Simulation summary

rhombohedral TaLi2SbO6 (space group R3), neutral Li interstitial, 40-atom cell, from the pure elements by PW91 (remark: doubtful: it includes the strain energy of another functional's geometry) → formation enthalpy -0.53 eV
trigonal ordered SnS0.5SeTe0.5 (space group P3m1), Te-site As, under -1% of biaxial strain in the (0001) plane (on the ordered crystal's own axes), 1 in 4 by PBE+D3 → DOS near EF (about ±0.4 eV) 0.244 states/eV per atom
NaBiS2 (space group R-3m), (11-20) surface, 6.1 Å film by HSE06 hybrid DFT → ionization potential 4.91 eV
hexagonal La5Sb3 (space group P6_3/mcm), neutral missing Sb atom, 32-atom cell, Sb-rich by GGA-PBE → formation enthalpy 3.89 eV
Pd5Pt3Ge4Si4 (space group Pm) by GGA-PBE (remark: doubtful: it includes the strain energy of another functional's geometry) → energy relative to the composition-weighted average of Pt2GeSi and Pd2GeSi in their Pm forms -12.88 meV atom⁻¹
Ga2Al2As3Sb (space group C2), P substituting for As (site 1 of 2), 1 in 12 by r2SCAN meta-GGA (remark: doubtful: it includes the strain energy of another functional's geometry) → substitutional energy -0.13 eV
tetragonal Co2ThAs2 (space group P4/nmm) by GGA-PBEsol → lattice parameter a 4.134 Å, lattice parameter c 9.240 Å, theoretical density 10.51 g/cc, average distance from each atom to its closest neighbor 2.493 Å, shortest interatomic contact 2.323 Å
GaAl4AsSb4 (space group P1), (010) surface, 4.3 Å film by GGA-PBE → surface energy 0.44 J m-2
monoclinic ordered WSe1.25Te0.75 (space group Pm), neutral missing Te atom (site 2 of 3), 24-atom cell by rev-vdW-DF2 → average displacement of first-nearest-neighbor atoms away from the defect site -0.116 Å, largest atomic shift in the host crystal 0.139 Å
CdZnO2 (space group P4/mmm), (110) surface, 9.1 Å film by PW91 → surface energy 0.58 J m-2
hexagonal CdS (space group P6_3/mmc) by SevenNet-l3i5 (machine-learned potential) → average volume per atom 21.1 Å3/atom; vs experiment: CdS (F-43m): volume = 24.81 Å³/atom (diffraction)
chalcopyrite CuGaSe2 (space group I-42d), (110) surface, 7.9 Å film by DFT-LDA → electron affinity 4.20 eV; vs experiment: CuGaSe2 (I-42d): electron affinity = 4 eV
tetragonal CoMnLi2As2 (space group P-4m2), As-site Sn, 25% Sn by RPBE (remark: doubtful) → DOS near EF (about ±0.4 eV) 0.483 states/eV per atom, spin polarisation near the Fermi level 5.43 %, net magnetic moment of the simulation cell (spin only) 3.492 μ_B, maximum site-projected spin moment 2.680 μ_B
tetragonal Al2Ru4NbTi (space group P4/mmm), Al-site Hg (site 2 of 2), 1 in 8 by DFT-LDA (remark: doubtful) → DOS near EF (about ±0.4 eV) 0.509 states/eV per atom
hexagonal WSeTe (space group P6_3mc), 2D sheet, 3 layers by HSE06 hybrid DFT (remark: doubtful) → ionization potential 5.67 eV
hexagonal Pb3Zn6La2Si (space group P-6m2) by PET-OMat-S (machine-learned potential) → average volume per atom 23.3 Å3/atom
rhombohedral ordered Cd0.5Hg0.5Te(11-20) (space group R3m), 9.2 Å film by HSE06 hybrid DFT → calculated energy band gap 1.65 eV
full-Heusler Ga2IrLi by r2SCAN meta-GGA → DOS near EF (about ±0.2 eV) 0.355 states/eV per atom, mean carrier speed at the Fermi energy 8.715 10⁵ m/s
tetragonal Al6Co (space group I4/mmm) by GGA-PBEsol → average volume per atom 14.8 Å3/atom
orthorhombic Al2Ru (space group Fddd), Al-site Hg, 1 in 16 by PET-OMat-S (machine-learned potential) → substitutional energy 2.26 eV
trigonal ordered AlSe0.75S0.25 (space group P3m1), Al-site Si (site 2 of 4), 1 in 16 by vdW-DF-cx → calculated max. energy gap near EF 1.089 eV, calculated energy separation between the highest filled and lowest empty states 0.000 eV
tetragonal Ga6TaY (space group I4mm) by r2SCAN meta-GGA → calculated energy band gap 0.00 eV
monoclinic ordered GaP0.8As0.2(010) (space group Cm), 7.9 Å film by GGA-PBE → calculated energy band gap 1.25 eV; vs experiment: bulk GaP0.8As0.2 (alloy, F-43m): band gap = 2.2 eV (300 K)
hexagonal WP (space group P-6m2) by vdW-DF-C09 → DOS near EF (about ±0.4 eV) 0.373 states/eV per atom
A-type Y2O3 by LAK → calculated max. energy gap near EF 4.824 eV, calculated energy separation between the highest filled and lowest empty states 4.824 eV; vs experiment: Y2O3 (Ia-3): band gap = 5.6 eV (approximate value)
monoclinic ordered Ga0.6Al0.4P(010) (space group Cm), 3.8 Å film by GGA-PBE → calculated direct band gap 2.180 eV
YScIn2N4 (space group R3m), O substituting for N (next to 3 In and 3 Sc), 25% O by DFT-LDA (remark: doubtful) → net magnetic moment of the simulation cell (spin only) 0.134 μ_B, maximum site-projected spin moment 0.067 μ_B
monoclinic Al3CuHf2 (space group Cm), neutral missing Al atom (next to 2 Al and 1 Cu), 36-atom cell, from the pure elements by GGA-PBE (remark: doubtful: it includes the strain energy of another functional's geometry) → formation enthalpy 2.24 eV
trigonal Zr2HfCN2 (space group P-3m1), C-site P, 1 in 4 by r2SCAN meta-GGA → DOS near EF (about ±0.4 eV) 0.290 states/eV per atom
rhombohedral SnSrSe2(11-20) (space group R-3m), 4.4 Å film by HSE06@PBE → calculated energy band gap 2.69 eV
cubic ZnLi(110) (space group Pm-3m), 6.4 Å film by PBE+D3(BJ) → DOS near EF (about ±0.2 eV) 0.338 states/eV per atom
orpiment (As2S3), 2D sheet, 1 layer by r²SCAN+D3(BJ) → electron affinity 3.57 eV